Calculated properties

GGA-PBEsol predicts that BaLaAuTe3 [P21/m] has an average La-site bond length (6 nearest neighbors) of 3.183 Å.

revTPSS predicts that InBN2 [I-42d, No. 122] has a cell volume per atom of 9.7 A^3/atom.

GGA-PBEsol gives MgCdSe2 [Pmc21] a heat of formation of -0.89 eV atom⁻¹.

r2SCAN meta-GGA gives BeZnGe2As4 [I-4, No. 82] (uniaxially strained by -1% along [110]) a cell volume per atom of 21.0 A^3/atom.

DFT-LDA gives YNi2Si2 [I4/mmm] a density of states N(E) averaged over approximately EF ± 0.2 eV of 0.595 states/eV per atom.

r2SCAN meta-GGA predicts that Ag2GaBSSe3 [P1, No. 1] (ε_biax = -1% in the (001) plane) has a strain energy per atom of 0.894 meV/atom and an average in-plane stress (tensile positive) of -0.696 GPa.

GGA-PBEsol gives yttrium orthoaluminate (YAlO3) [P6_3cm, No. 185] a cell volume per atom of 11.6 A^3/atom. In experiments on YAlO3 (P63/mmc), the volume is 12.34 Å³/atom (diffraction).

DFT-LDA predicts that TiV2Sn [Ama2, No. 40] has a theoretical E_gap of 0.00 eV.

r2SCAN+SOC predicts that La3YO [Pm-3m, No. 221] (external pressure of 1.5 GPa) has a cell volume per atom of 27.2 A^3/atom.

HISS gives aluminum orthophosphate (AlPO4) [P2_1, No. 4] (ε_biax = -1.2% in the (001) plane) (remark: without LO-TO splitting) a highest-frequency Γ mode without LO–TO splitting of 1310 cm⁻¹.

optB86b-vdW predicts that PdPt2Sb2 [R-3m, No. 166] (uniaxially strained by -1% along [1-100]) has a density of states N(E) averaged over approximately EF ± 0.2 eV of 0.372 states/eV per atom.

optB88-vdW gives AgPtCu [P4/nmm, No. 129] a theoretical E_gap of 0.00 eV.